First-principles data

MACE-MPA-0 (machine-learned potential) gives V₆GaPt in No. 200 a polycrystalline P-wave velocity of 5.332 km/s, a polycrystalline shear wave velocity of 2.817 km/s and a Debye temperature from elastic constants of 391.0 K.
SevenNet-0 (machine-learned potential) predicts that RuCo₂NiAl₄ in No. 123 (-2.4% biaxial strain in the (100) plane) has a strain energy of 6.294 meV/atom and a mean in-plane stress σ∥ (positive = tensile) of -3.477 GPa.
LDA gives B₃AlSb₄ in No. 38 (remark: doubtful: the gap is so narrow that the bands may be crossed or inverted) a theoretical band-gap energy of 0.03 eV.
PBEsol predicts that HfGe₂ in No. 63 (-3% uniaxial strain along [100]) has a volume per atom of 17.3 Å^3/atom. Experimentally, unstrained HfGe2 (Cmcm) has a volume of 18.03 Å³/atom (diffraction).
r2SCAN+rVV10 predicts that InGa₃P₄ in No. 156 (-3% biaxial strain in the (10-10) plane) has a me* of 0.19 m_0.
HSE06 gives SnBrI in Pnma (+0.5% biaxial strain in the (001) plane) a theoretical band-gap energy of 3.03 eV.
PET-MAD-S 1.6 (machine-learned potential) predicts that GaBP2 in P3m1 (-1.6% biaxial strain in the (11-20) plane) has a strain energy of 7.189 meV/atom and a mean in-plane stress σ∥ (positive = tensile) of -4.720 GPa.
SCAN predicts that Mg7Se5Te2 in R3m has a me* of 0.21 m_0.
r2SCAN predicts that CrPt₆In in No. 123 has a ΔHf of -0.38 eV atom⁻¹.
MACE-MPA-0 (machine-learned potential) predicts that Cu₂CdSnSeTe₃ in No. 8 (-2% uniaxial strain along [100]) has a strain energy of 1.607 meV/atom and a uniaxial stress (tension positive) of -0.861 GPa.
DD-r2SCANH predicts that Sb2S3 in P21/m has a theoretical band-gap energy of 1.58 eV. In the lab, Sb2S3 (Pnma) shows a band gap of 1.78 eV (298 K, direct).
LDA predicts that Sr₂CoO₂ClI in No. 107 (remark: doubtful: it includes the strain energy of another functional's geometry) has a ΔHf of -2.39 eV atom⁻¹.